First-principles data

Crystal; Symmetry; Functional; Volume per atom [Å³/atom]; observed
Sr2Cu3S5; Immm, No. 71; r2SCAN; 20.3; -
CoNiV4Se8; P-1; PBEsol; 16.2; -
Hf2Ni2GaBi; I-42d, No. 122; r2SCAN; 18.2; -
TaV5N10; Cm, No. 8; MACE-MPA-0 (machine-learned potential); 11.0; -
mixed-valence perovskite CsAuBr3; -; r2SCAN; 34.9; -
AuAlClBr3; P1, No. 1; PET-OMAD-S+D3(BJ) (machine-learned potential); 27.8; -
BaSrZn6In; P3m1, No. 156; PBEsol; 21.3; -
full-Heusler MnCu2In; -; r2SCAN; 14.7; volume = 15.02 Å³/atom (diffraction)
Li2SrAsH; Cmcm, No. 63; PBEsol; 16.7; -
RaCa2As2; P-3m1, No. 164; r2SCAN; 34.3; -
AuInSn2; R3m; r2SCAN; 26.6; -
Hf5TaFe4; P4/mmm, No. 123; PET-OMat-S (machine-learned potential); 16.3; -
FePd6Cu2; Fmmm, No. 69; EAM (force field); 13.9; -
L12 ZrPt3; Pm-3m; MACE-MPA-0 (machine-learned potential); 16.6; volume = 15.88 Å³/atom (diffraction)
Pd2NiAu3Sn6; C2/m, No. 12; MACE-MPA-0 (machine-learned potential); 21.6; -
Ga7FeN; I4mm; PBEsol; 15.4; -
La4Bi2AsN2; C2/m, No. 12; r2SCAN; 31.4; -
Pd8CuGe2; Immm; PET-OMat-S (machine-learned potential); 15.2; -
Zr3SnO8; I-42m; PBEsol; 11.2; -
TaMoReSe6; Cm, No. 8; r2SCAN+D3(BJ); 20.7; -
rock-salt TiN; -; SCAN; 9.5; volume = 9.51 Å³/atom (diffraction)
Ba2SrMg; P4/mmm, No. 123; SevenNet-0 (machine-learned potential); 50.6; -
Ca2Ag2Te2ICl; C2/m, No. 12; r2SCAN+D3(BJ); 29.9; -
Ag2CdSiS2Te2; Fmm2, No. 42; PET-OMAD-S+D3(BJ) (machine-learned potential); 24.9; -